{"compound": "NdCoGaH", "space_group": "P4/nmm", "method": "DFT (r2SCAN)", "remark": "4f moments left out", "largest site-resolved magnetic moment [μB]": 1.40, "J_s [T]": 0.00, "absolute value of the spin polarization at E_F [%]": 0.00, "lowest energy among non-FM spin configurations, referenced to FM [meV per magnetic atom]": -60}
{"compound": "bismuth magnesium nickel oxide Bi₁₆MgNi₇O₄₈", "space_group": "C2/m", "method": "r2SCAN+U", "remark": "the magnetic order is undecided", "largest site-resolved magnetic moment [μB]": 1.69, "J_s [T]": 0.03, "absolute value of the spin polarization at E_F [%]": 22, "lowest energy among non-FM spin configurations, referenced to FM [meV per magnetic atom]": -10}
{"compound": "Fe₈Zn intermetallic", "space_group": "I4/mmm", "method": "DFT (r2SCAN)", "E_f [eV/atom]": 0.0}
{"compound": "CrCu47Sn16", "space_group": "Cm", "method": "DFT (r2SCAN)", "E_f [eV/atom]": 0.0}
{"compound": "low quartz (SiO₂)", "measured": "volume = 12.58 Å³/atom (diffraction)", "method": "DFT (r2SCAN)", "V/N [Å³ per atom]": 13}
{"compound": "MnBe3", "space_group": "P4/mmm", "method": "DFT (r2SCAN)", "E_f [eV/atom]": -0.1}
{"compound": "YKSiS₄", "space_group": "P2₁", "method": "r2SCAN, without spin-orbit coupling, over all directions", "electron band mass [m_0]": 1.51}
{"compound": "iron iridium oxide FeIr₃O₈", "space_group": "Immm", "method": "DFT (r2SCAN)", "G [GPa]": 97, "elastic modulus (E) [GPa]": 258}
{"compound": "silver magnesium indium selenide AgMgInSe₃", "space_group": "Cm", "method": "hybrid DFT (HSE06)", "calculated E_g^dir [eV]": 1.25}
{"compound": "Mg₆Ag₃Cd intermetallic", "space_group": "P2₁/m", "method": "DFT (r2SCAN)", "B_0 [GPa]": 58}
{"compound": "Y₂SiP", "space_group": "Cmcm", "method": "DFT (r2SCAN)", "E_f [eV/atom]": -1.4}
{"compound": "YGa intermetallic", "space_group": "Cmcm", "measured": "formation enthalpy = -140 kJ/mol (powder, high-temperature direct synthesis calorimetry)", "method": "r2SCAN+rVV10", "E_f [eV/atom]": -0.8}